Crystal, Space group, expt., Functional, Result
C₄H₉B₅La₂O₁₅, Cc, -, r2SCAN+rVV10, splitting of the top two valence bands 0.00 eV
chromium iridium telluride CrIrTe, Cmcm, -, r2SCAN+rVV10, total magnetic moment per atom 0.0 μB per atom
CaNi₂SiP, I4mm, -, r²SCAN, ⟨q_Bader⟩(Ca) 1.37 e; ⟨q_Bader⟩(Ni) -0.25 e; ⟨q_Bader⟩(Si) 0.17 e; ⟨q_Bader⟩(P) -1.04 e
K₂UO₂(C₂O₄)(SO₄)·3H₂O, P1̄, volume = 12.84 Å³/atom (diffraction), r2SCAN+U, atomic volume 13 A^3/atom
palladium tin arsenide Pd₆SnAs, P4/mmm, -, r²SCAN, dNN(Pd–As) 2.77 Å; Pd–Pd nearest-neighbor distance 2.77 Å; dNN(Pd–Sn) 2.81 Å
intermetallic RhAu₅Zn₆, Immm, -, r²SCAN, unscreened plasma energy of the conduction electrons 7.00 eV; lowest unscreened intraband plasma energy over electric-field directions 6.34 eV; negative of the ratio of the real to the imaginary part of the permittivity at 633 nm 1.3; solar absorptance at zero transmittance 24 %; T_vis of a 10 nm film 35 %; spectral extent of optical hyperbolicity 0.00 eV
C13H18O6, C2, -, r2SCAN+rVV10, convex hull distance ΔE_hull 223 meV/atom; energy of cohesion 4.66 eV per atom; ρ 1.43 g cm⁻³
potassium neptunium hafnium sulfide K₄Np₃HfS₈, R3̄m, -, r2SCAN+rVV10, computed band gap including spin-orbit coupling 0.00 eV
Zr4C2SbTe, P-6m2, -, r²SCAN, formation energy per atom -1.0 eV per atom
Y₄NSe₂S, P2/m, -, r²SCAN, electron occupation of the 4d subshell per yttrium atom 1.8; mean energy of the filled yttrium 4d states measured from the Fermi level -3.40 eV; electron occupation of the 2p subshell per nitrogen atom 4.1; mean energy of the filled nitrogen 2p states measured from the Fermi level -4.00 eV; electron occupation of the 4p subshell per selenium atom 4.7; mean energy of the filled selenium 4p states measured from the Fermi level -4.61 eV
palladium bismuth antimonide Pd₉Bi₂Sb, P4/mmm, -, r²SCAN, electron occupation of the 5s subshell per antimony atom 1.6; mean energy of the filled antimony 5s states measured from the Fermi level -10.19 eV; electron occupation of the 5p subshell per antimony atom 3.1; mean energy of the filled antimony 5p states measured from the Fermi level -5.03 eV
intermetallic Hf₂WAl, P4/mmm, -, r²SCAN, dNN(Hf–W) 2.86 Å; dNN(Hf–Al) 2.93 Å
La2MnCuAs2O2, P-4m2, -, r²SCAN, electron occupation of the 2p subshell per oxygen atom 4.7; mean energy of the filled oxygen 2p states measured from the Fermi level -3.85 eV
protoenstatite (magnesium metasilicate), -, -, r²SCAN, C44 88.5 GPa; C55 55.6 GPa; C66 67.5 GPa
TiSiAs, P4/nmm, -, r²SCAN, G 101 GPa; E 243 GPa; Poisson's ratio 0.20; ρ 5.32 g cm⁻³; bulk modulus under hydrostatic loading 134 GPa; elastic anisotropy (universal index) 0.19
calcium zirconium antimonide CaZrSb₂, R3m, -, HSE, computed band gap 0.0 eV
intermetallic TaNb₆W, Amm2, -, r²SCAN, 5d-projected local density of states at the Fermi level per eV per tantalum atom 1.14; 4d-projected local density of states at the Fermi level per eV per niobium atom 1.02; 5d-projected local density of states at the Fermi level per eV per tungsten atom 0.73
potassium cerium bromide KCeBr₃, C2/m, -, HSE, computed band gap 1.0 eV
Rb3CrF7, P4/mbm, -, r2SCAN+U, maximum integrated spin magnetization within an atomic sphere 1.62 μ_B; mean spin-splitting energy over the uppermost 1 eV of the occupied bands 0.006 eV; mean spin splitting ⟨ΔEs⟩ of the empty bands (lowest 1 eV) 0.002 eV; total energy of the lowest non-AM ordering minus that of the lowest AM ordering 0.0 meV per magnetic atom
potassium calcium technetium oxide K₃Ca₂TcO₆, C2/m, -, r²SCAN, mean K Bader volume 17.8 Å^3; mean Ca Bader volume 11.8 Å^3; mean Tc Bader volume 10.2 Å^3; mean O Bader volume 14.8 Å^3
intermetallic LaCoNi₂, R3m, -, r²SCAN, reflectance at 450 nm 54 %; reflectance at 550 nm 56 %; reflectance at 633 nm 57 %; reflectance at 650 nm 58 %
Sc4PtCu2Al, R-3m, -, r²SCAN, reflectance at 450 nm 42 %; reflectance at 550 nm 46 %; reflectance at 633 nm 50 %; reflectance at 650 nm 51 %
francium potassium bromide FrK₂Br₃, P3̄m1, -, r2SCAN+rVV10 shifted to the HSE06 gap, photon energy at which the direct absorption coefficient reaches 1 μm⁻¹ 5.27 eV; computed absorption onset energy minus bandgap 0.05 eV; photon energy at which the direct absorption coefficient reaches 10 μm⁻¹ 6.29 eV; absorption coefficient at 589 nm from direct transitions 0.00 per μm; η_max of an ideal 0.5 μm thick solar cell (direct transitions only) 0.0 %
MgAgSb, I-4c2, -, r²SCAN, m*_DOS (electrons) 0.66 m0; effective conduction band density of states (300 K) 1.3e+19 per cm³; gap to the next-higher conduction band 0.55 eV; hole eff. mass 0.26 m0; density of states effective mass of holes 1.2 m0; 300 K effective density of valence-band states NV 3.5e+19 per cm³
Rb2Cd3SnP4, Cm, -, r2SCAN+rVV10, electron occupation of the 4p subshell per rubidium atom 6.0; mean energy of the filled rubidium 4p states measured from the Fermi level -11.73 eV; electron occupation of the 4d subshell per cadmium atom 10; mean energy of the filled cadmium 4d states measured from the Fermi level -8.63 eV; electron occupation of the 5s subshell per tin atom 1.3; mean energy of the filled tin 5s states measured from the Fermi level -8.29 eV
cesium rubidium tin selenide CsRbSnSe₃, C2/m, -, r2SCAN+rVV10, splitting of the top two valence bands 0.00 eV
SrMg5Si2, Immm, -, r²SCAN, mean Sr Bader volume 22.1 Å^3; mean Mg Bader volume 10.4 Å^3; mean Si Bader volume 49.1 Å^3
intermetallic Sc₄Pt₂CuZn, R3̄m, -, r²SCAN, volume-specific absorption cross-section σ_abs/V of a small sphere in H₂O (400–700 nm) 26 μm²/μm³; volume-specific absorption cross-section σ_abs/V of a small sphere in H₂O (700–1350 nm) 7.6 μm²/μm³
barium plutonium oxide BaPuO₂, R3̄m, -, r2SCAN+U, reflectance at 450 nm 19 %; reflectance at 550 nm 28 %; reflectance at 633 nm 40 %; reflectance at 650 nm 42 %
YbCu2Mo3O12, P21/m, -, r2SCAN+U, CIELAB lightness L* 47; a* 4; b* value -3; C* value in CIELAB color space 5
Sr2CaAl2As4, C2/m, -, r2SCAN+rVV10, m*_DOS (electrons) 0.46 m0; effective conduction band density of states (300 K) 7.8e+18 per cm³; gap to the next-higher conduction band 1.06 eV; hole eff. mass 0.57 m0; density of states effective mass of holes 1.1 m0; 300 K effective density of valence-band states NV 2.7e+19 per cm³
Ti₈C₃ON₃, R3̄m, -, r²SCAN, real permittivity ε′ at 633 nm -3.5; imaginary permittivity ε″ at 633 nm 12